Simulation summary

1. TaW3Nb2 (space group Cmm2): PBEsol formation energy 0.0 eV per atom
2. MgCd₂ZnTe₄ (space group R3m): r²SCAN+rVV10+SOC hole mass (harmonic mean over directions) 0.231 m_e
3. MoN (space group Pm-3m): HSE06 computed band gap 0.0 eV [measured: MoN (hexagonal, ordered, P63mc): band gap = 0 eV (a metal, no gap)]
4. ordered Sn₀.₈Ge₀.₂Te (space group I4): PBEsol volume 30 Å³ per atom
5. MoRuIrO₆ (space group P3m1), +1% biaxial strain in the (0001) plane, other dimensions held: PBEsol lowest optical phonon at the zone centre (negative if imaginary) 144.1 cm⁻¹
6. K₂HfRuO₆ (space group Fm3̄m), on the lattice of K2NbRuO6: PBEsol+DMFT largest lasting moment of a d shell in the paramagnet 1.054 μB, largest instantaneous moment of a d shell 1.947 μB, mass enhancement of the quasiparticles 1.888
7. ordered Si₀.₄₃₇₅Ge₀.₅₆₂₅ (space group P3m1), +0.8% uniaxial strain along [0001]: HISS computed band gap 1.0 eV
8. WRuCoPt (space group Pmmm), on the lattice of WRuCoNi: r²SCAN mean distance to the nearest neighbour 2.587 Å, mean distance from the Pt site to its 12 nearest neighbours 2.605 Å
9. Sc₂ZrPdCu₂Al₃ (space group Amm2): r²SCAN resistivity at 300 K 57 μΩ cm
10. PbTiF₆ (space group Fm3̄m), +1.5% uniaxial strain along [001]: r²SCAN static dielectric constant 14
11. Mg₃Cd₃Se₅Te (space group P3m1), -1.6% uniaxial strain along [0001]: PBEsol energy relative to the unstrained cell 1.095 meV/atom, uniaxial stress, positive in tension -0.763 GPa
12. HgIn₄Sb₄S (space group R3m): PBEsol volume 33 Å³ per atom
13. HfAg₂ (space group P6/mmm): PET-OMat-S (machine-learned potential) bulk modulus 103 GPa
14. CoGa2 (space group P4/mmm), +2% biaxial strain in the (110) plane: r²SCAN strain normal to the (110) plane -1.872 %
15. CsKTiF₆ (space group P312), on the lattice of CsKZrF6: r²SCAN (remark: without LO-TO splitting) highest zone-center phonon frequency 581 cm⁻¹
16. HfFeIrIn (space group F4̄3m), +2.4% biaxial strain in the (110) plane, other dimensions held: PBEsol lowest optical phonon at the zone centre (negative if imaginary) 142.1 cm⁻¹
17. Ag₂InGaTe₄ (space group I4̄), at 2 GPa: r²SCANh computed smallest direct gap 1.329 eV [measured: AgGa0.5In0.5Te2 (alloy, I-42d): band gap = 1.12 eV (film, 295 K, optical absorption edge)]
18. Ti₂AlN (space group P6₃/mmc): r²SCAN+rVV10 density of states within about 0.2 eV of the Fermi level 0.443 states/eV per atom
19. Sn (space group Fmmm): SevenNet-0 (machine-learned potential) volume 28 Å³ per atom [measured: Sn (I41/amd): volume = 27.05 Å³/atom (diffraction)]
20. Co₂PtNiAlSi (space group I2₁2₁2₁), -0.5% biaxial strain in the (100) plane: PBEsol density of states within about 0.4 eV of the Fermi level 0.988 states/eV per atom, energy relative to the unstrained cell 0.531 meV/atom, mean in-plane stress, positive in tension -1.324 GPa
21. Li₂TiTeO₆ (space group Fm3̄m): PBEsol formation energy -1.9 eV per atom
22. filled beta-cristobalite-type CsTaN₂: optB88-vdW mean electron effective mass 0.37 electron masses
23. HfSc₃Co₂ (space group Fmm2): optB88-vdW computed band gap 0.0 eV
24. Sn₄S₃SeTe₄ (space group P3m1): rVV10 density of states within about 0.4 eV of the Fermi level 0.477 states/eV per atom, shear modulus (Hill average) 9.94 GPa, Young's modulus (Hill average) 27.25 GPa, elastic constant C11 64.19 GPa, elastic constant C12 39.22 GPa, elastic constant C13 24.73 GPa
25. Ti₄WCu₃ (space group P4/mmm): r²SCAN net magnetic moment 0.3 μB per atom
26. ZrRh₂Li (space group P4/mmm), +1.2% shear strain between [110] and [001]: r²SCAN density of states within about 0.2 eV of the Fermi level 0.434 states/eV per atom, mean Fermi velocity 5.329 10⁵ m/s, energy relative to the unstrained cell 0.441 meV/atom, shear stress 0.792 GPa
27. GeBi₄STe₆ (space group P3̄m1): r²SCAN+rVV10 mean electron effective mass 0.26 electron masses
28. SnSi₂Ge₃ (space group P3m1), -1.5% biaxial strain in the (0001) plane: AM05 computed band gap 0.0 eV
29. ScNi₂P₂ (space group P3̄m1): PBEsol+DMFT largest lasting moment of a d shell in the paramagnet 0.083 μB, largest instantaneous moment of a d shell 1.019 μB, mass enhancement of the quasiparticles 1.200
30. TiAlH₆ (space group R3̄), on the lattice of CrAlH6: BEEF-vdW net magnetic moment 0.1 μB per atom
31. CsAgTe (space group P4/nmm): r²SCAN (remark: without LO-TO splitting) highest zone-center phonon frequency 103 cm⁻¹
32. Hf₂TiSSe₅ (space group Cm), at 1.5 GPa: HSE06+D3(BJ) volume 22 Å³ per atom